DFT results

Compound	Symmetry	System	Theory	Remark	Calculated energy gap [eV]	experimental value
indium metal	R-3m	-	r²SCAN	-	0.00	In (phase not stated): band gap = 0 eV (a metal, no gap)
ordered Sb2Se1.5Te1.5	Pm	two-dimensional (2D) nanosheet, 3 layers	PBE+D3	-	0.22	bulk Sb2Se1.5Te1.5 (alloy): optical gap = 0.09 eV (optical properties)
Al1 Ga1 In1 O6 Sc1	R3	-	HSE	-	5.07	-
Al12 As8 P1 Sb3	Cm	-	r²SCAN	-	1.58	-
ordered ZnS0.5Te0.5(11-20) slab	P3m1	4.0 Å film	PBEsol+D3(BJ)	-	2.94	bulk ZnS0.5Te0.5 (alloy): band gap = 2.36 eV
SrCdSi3	I4mm	(100) surface, 9.3 Å film	r2SCAN+D4	-	0.00	-
Nb1 O4 V1(110) slab	I4_1md	9.4 Å film	GGA-PBEsol	-	0.00	-
rock salt hafnium(III) nitride(001) slab	Fm-3m	6.8 Å film	LDA (VWN)	-	0.00	bulk HfN (Fm-3m): band gap = 0 eV (a metal, no gap)
In1 O3 Sc1(100) slab	C2/m	11.5 Å film	HSE	-	3.61	-
ordered Mg0.5Cd0.5Te	I-42d	-	HSE06@PBE	-	2.34	-
Al2 As1 Ga1 P2	P3m1	-	PW91	-	1.23	-
antiferrodistortive strontium titanium trioxide(100) slab	-	5.5 Å film	HSE	-	4.80	SrTiO3 (perovskite, I4/mcm): band gap = 3.25 eV (single crystal, 8 K, time-gated photoluminescence)
ordered Ga0.8Al0.2As0.8Sb0.2(010) slab	Cm	4.1 Å film	GGA-PBE	-	1.60	-
2H-WSSe	P6_3mc	-	vdW-DF-cx	-	0.78	WSSe (P3m1): optical gap = 1.9 eV (film, 1 layer, 0 K, photoluminescence)
ferroelectric lithium metaniobate(11-20) slab	R3c	10.3 Å film	HSE06@PBE	-	5.05	bulk LiNbO3 (R3c): band gap = 4.19 eV (ultraviolet reflectivity)
germanium(II) sulfide(11-20) slab	R3m	7.5 Å film	HSE06@PBE	-	1.40	bulk GeS (Pnma): band gap = 1.77 eV (298 K)
ordered HgS0.5Te0.25Se0.25	Pm	-	mBJ	-	0.00	-
Ba1 Ga2 Li2	I4/mmm	-	rSCAN	-	0.00	-
rock-salt LiCl	Fm-3m	(110) surface, 5.4 Å film	PBE+D3(BJ)	-	4.57	bulk LiCl (NaCl structure, Fm-3m): band gap = 9.5 eV (approximate value)
diantimony triselenide	Pnma	two-dimensional (2D) nanosheet, 4 layers	DFT-LDA	-	0.74	bulk Sb2Se3 (Pnma): band gap = 1.2 eV (300 K)
HfSiC2	R3m	(11-20) surface, 6.6 Å film	GGA-PBEsol	-	0.83	-
LiIn3	Pm-3m	-	revTPSS	-	0.00	-
Bi1 Sb2 Sc1 Se2 Te4	-	two-dimensional (2D) nanosheet	GGA-PBE	-	0.90	-
ordered Sn0.6Si0.1Ge0.3	Pm	-	optB88-vdW	-	0.00	-
HfTiO4	P2/c	(001) surface, 7.6 Å film	PBEsol0	-	4.80	HfTiO4 (orthorhombic, Pbcn): optical gap = 3.42 eV (film, annealed, indirect allowed transition, XPS Hf:Ti 0.38:0.62, optical absorption)
Ru2 Y5	C2/c	-	GGA-PBE	-	0.00	-
Sc2BiSbSe4Te2	Cm	-	HSE	-	0.89	-
ordered Hg0.2Mg0.8Te(100) slab	I-4	5.1 Å film	r²SCAN	-	2.29	-
aluminum orthotantalate(010) slab	Pbcn	16.9 Å film	PBE0@PBE	-	5.93	-
high-pressure rhombohedral KO3Cl	-	-	HSE06@PBE	-	6.70	KO3Cl (P21/m): band gap = 8.0 eV (reflection and photoemission yield spectra)
FeTeS	Pmn21	(100) surface, 9.0 Å film	GGA-PBEsol	doubtful	0.00	-
wurtzite gallium monoarsenide	P6_3mc	-	PBE0@PBE	-	1.77	GaAs (F-43m): band gap = 1.4 eV (300 K)